## wurtzite GaP, under biaxial strain of +1.5% in the (0001) plane, other dimensions fixed
DFT (PBE) results
remark: without LO-TO splitting
highest phonon wavenumber at q = 0 (without LO–TO splitting): 346 cm^-1
experimental value: unstrained GaP (F-43m): highest zone-centre phonon 364.2 cm⁻¹ (far-infrared ellipsometry)

## AlSe, sheet, uniaxially strained by +0.75% along a shortest lattice vector
PBEsol+D3(BJ) results
CBM effective mass: 0.32 m_0

## C<sub>2</sub>Si<sub>3</sub> (Imm2), pressurized to 15 GPa
DFT (PBE) results
volume per atom: 11.0 Å^3/atom

## alpha-N<sub>4</sub>Si<sub>3</sub>, (0001) plane strained biaxially by +1.6%
GFN1-xTB (tight binding) results
volume per atom: 11.7 Å^3/atom
experimental value: unstrained N4Si3 (P31c): volume 10.49 Å³/atom (diffraction)

## Ga<sub>3</sub>Li (Pm-3m)
PBEsol+D3(BJ) results
D(E) averaged from about 0.2 eV below to about 0.2 eV above E<sub>F</sub>: 0.313 states/eV per atom

## RuSiW (P-62m)
DFT (PBEsol) results
remark: doubtful: the average over energy may be far from the value at the Fermi level itself, and can even change the other way
D(E) averaged from about 0.2 eV below to about 0.2 eV above E<sub>F</sub>: 0.938 states/eV per atom

## Li4NiPdAs4 (C2/m)
PET-OMat-S (machine-learned potential) results
Voigt–Reuss–Hill shear modulus: 21.18 GPa
modulus of elasticity (Hill average): 55.23 GPa
ν (Hill average): 0.304
longitudinal sound speed in the polycrystalline material: 4.030 km s⁻¹
shear sound speed (polycrystalline): 2.140 km s⁻¹
Debye temperature (elastic): 273.3 K

## Cd3HgZn2Se6 (P3m1)
Stillinger-Weber (force field) results
volume per atom: 26.0 Å^3/atom

## AuCoVY (Amm2)
SevenNet-0 (machine-learned potential) results
remark: without LO-TO splitting
highest phonon wavenumber at q = 0 (without LO–TO splitting): 242 cm^-1

## O<sub>4</sub>SiSn (P2<sub>1</sub>), under biaxial strain of +1% in the (010) plane, other dimensions fixed
HSE06@PBE results
calculated minimum vertical band gap: 4.366 eV

## MgO<sub>2</sub>Sn, sheet
DFT (PBEsol) results
E<sub>form</sub>: -1.76 eV per atom

## MnCo (Pm-3m)
DFT (LDA) results
Debye temperature (elastic): 545.2 K

## SrCd3O4 (Pm-3m), on the lattice of SrEu3O4
LDA+U results
remark: doubtful
D(E) averaged from about 0.2 eV below to about 0.2 eV above E<sub>F</sub>: 0.052 states/eV per atom

## Pt4CoAl3 (P3m1)
DFT (PBEsol) results
D(E) averaged from about 0.2 eV below to about 0.2 eV above E<sub>F</sub>: 0.653 states/eV per atom
electron spin polarization in an energy window around E<sub>F</sub>: -25.44 %
highest spin moment of any atom: 1.062 μ_B

## beta-BiI (C2/m), +1.5% uniaxial strain along [100]
PBE+D3(BJ) results
volume per atom: 39.6 Å^3/atom
experimental value: unstrained BiI (C2/m): volume 39.78 Å³/atom (diffraction)

## Ca<sub>2</sub>HfS<sub>6</sub>Zr (R3), pressurized to 2 GPa
PET-OMAD-S (machine-learned potential) results
volume per atom: 22.4 Å^3/atom

## Al<sub>3</sub>In<sub>2</sub>N<sub>6</sub>Y (Cm), (001) plane strained biaxially by -1%
DFT (PBEsol) results
hole effective mass m<sub>h</sub>* harmonically averaged over directions: 1.317 m_0
E(ε) − E(0): 2.181 meV per atom
avg. in-plane stress (+ = tension): -2.654 GPa

## antifluorite Mg<sub>2</sub>Sn
AM05 results
lowest zone-center optical phonon frequency (negative if imaginary): 192.5 cm^-1

## S<sub>4</sub>SiZr (R-3m)
r2SCAN+rVV10 results
calculated bandgap: 0.00 eV

## MoNbSi<sub>6</sub>Ta (P222<sub>1</sub>), P2221 ordering, 100% unlike pairs
PET-OMat-S (machine-learned potential) results
K<sub>0</sub>: 188 GPa

## Cs2InBiF6 (Fm-3m)
MACE-MPA-0 (machine-learned potential) results
remark: without LO-TO splitting
highest phonon wavenumber at q = 0 (without LO–TO splitting): 426 cm^-1

## AgFe (R-3m), (10-10) plane strained biaxially by -0.8%
DFT (LDA) results
D(E) averaged from about 0.2 eV below to about 0.2 eV above E<sub>F</sub>: 0.994 states/eV per atom
average Fermi velocity: 3.617 10⁵ m/s
electron spin polarization in an energy window around E<sub>F</sub>: -68.18 %
highest spin moment of any atom: 2.726 μ_B

## Al<sub>5</sub>As<sub>2</sub>PSb<sub>2</sub> (Cm)
DFT (PBE) results
E<sub>form</sub>: -0.35 eV per atom

## GaIn<sub>5</sub>Sb<sub>6</sub> (C2/m), pressurized to 1 GPa
DFT (PBEsol) results
remark: doubtful
D(E) averaged from about 0.4 eV below to about 0.4 eV above E<sub>F</sub>: 0.534 states/eV per atom